Within DFT-PBEsol, HfSi3O8 (Fmm2) (at 1.5 GPa) is found to have a mean atomic volume of 20 Å^3/atom.
Within DFT-PBEsol, ZnCdMg2O4 (P3m1) (P3m1 order with 40% unlike pairs) is found to have a mean atomic volume of 13 Å^3/atom.
Ag8S (F-43m) was studied in DFT (r2SCAN), where its mean atomic volume equals 20 Å^3/atom.
Within AM05, Bi2Ag (R-3m) is found to have a mean atomic volume of 26 Å^3/atom.
Within DFT-PBE, GaAl (P4/mmm) (at 4 GPa) is found to have a mean atomic volume of 17 Å^3/atom.
Within DFT-PBEsol, In2GaP3 (I-4m2) (-1% biaxial strain in the (110) plane) is found to have a mean atomic volume of 23 Å^3/atom.
Within DFT-PBE, WZrN2 (P-6m2) (at 7.5 GPa) is found to have a mean atomic volume of 11 Å^3/atom.
CuPt-ordered GaInSb2 (R3m) (-2.4% biaxial strain in the (0001) plane) was studied in PBE+D3(BJ), where its mean atomic volume equals 31 Å^3/atom.
AgAlHf2O6 (P4/mmm) was studied in DFT-PBE, where its mean atomic volume equals 13 Å^3/atom.
Y2MgGe2 (P4/mbm) was studied in PET-OMat-S (machine-learned potential), where its mean atomic volume equals 22 Å^3/atom.
Within DFT-PBEsol, SnPb3Se4 (Cmmm) is found to have a mean atomic volume of 28 Å^3/atom.
Ga3In5Pd4 (P-43m) was studied in DFT (r2SCAN), where its mean atomic volume equals 20 Å^3/atom.
Within MS2, SnPbSe2 (R-3m) is found to have a mean atomic volume of 28 Å^3/atom.
Within PET-OMat-S+D3(BJ) (machine-learned potential), Al8SeS7 (P3m1) (at 0.5 GPa) is found to have a mean atomic volume of 21 Å^3/atom.
Within DFT (r2SCAN), Sr6N2BiAs (Fm-3m) is found to have a mean atomic volume of 28 Å^3/atom.
Zr3Hf4N7 (R-3m) (-1% uniaxial strain along [0001]) was studied in DFT-PBEsol, where its mean atomic volume equals 11 Å^3/atom.
Within DFT-PBEsol, AgRbCsSbCl6 (F-43m) is found to have a mean atomic volume of 29 Å^3/atom.
Within DFT-PBE, SnHfO4 (P-4m2) is found to have a mean atomic volume of 12 Å^3/atom.
AlIn5P5As (P3m1) (+2.4% uniaxial strain along [1-100]) was studied in PET-OMAD-S (machine-learned potential), where its mean atomic volume equals 25 Å^3/atom.
rhombohedral caesium germanium chloride (R3m) (-1.5% biaxial strain in the (0001) plane) was studied in WC, where its mean atomic volume equals 28 Å^3/atom.
In the lab, Ag (P63/mmc) shows a volume of 17.81 Å³/atom (diffraction). 2H-metallic silver was studied in SCC-DFTB (tight binding), where its mean atomic volume equals 19 Å^3/atom.
When unstrained Ni5Gd (P6/mmm) is measured, the volume is 13.76 Å³/atom (diffraction). Within MACE-MPA-0 (machine-learned potential), Ni5Gd (P6/mmm) (+1.5% uniaxial strain along [11-20]) is found to have a mean atomic volume of 14 Å^3/atom.
Within DFT-PBEsol, SnAl2SrO6 (R32) is found to have a mean atomic volume of 10 Å^3/atom.
Ti2CSi (R-3m) (+1.5% biaxial strain in the (10-10) plane) was studied in DFT-PBEsol, where its mean atomic volume equals 13 Å^3/atom.
As measured, NiMn (P4/mmm) has a volume of 11.89 Å³/atom (diffraction). NiMn (R-3m) was studied in DFT-PBEsol (remark: doubtful), where its mean atomic volume equals 10 Å^3/atom.
Within PET-OMat-S+D3(BJ) (machine-learned potential), InScN2 (R-3m) (+1.5% biaxial strain in the (0001) plane) is found to have a mean atomic volume of 12 Å^3/atom.
Within SevenNet-0 (machine-learned potential), NbLuBa2O6 (P4/mmm) (at 6 GPa) is found to have a mean atomic volume of 15 Å^3/atom.
ScGe2SbSe5 (P3m1) was studied in rVV10, where its mean atomic volume equals 25 Å^3/atom.
When InKSe2 (C2/c) is measured, the volume is 31.17 Å³/atom (diffraction). Within DFT-PBEsol, InKSe2 (I-42d) is found to have a mean atomic volume of 32 Å^3/atom.
ReVS2Te2 (P-6m2) (+1.5% biaxial strain in the (0001) plane) was studied in rev-vdW-DF2, where its mean atomic volume equals 21 Å^3/atom.
Within DFT (LDA), B2 caesium bromide is found to have a mean atomic volume of 36 Å^3/atom.
RuTiSr2O6 (P4/mmm) (+3.6% biaxial strain in the (100) plane) was studied in DFT (r2SCAN), where its mean atomic volume equals 13 Å^3/atom.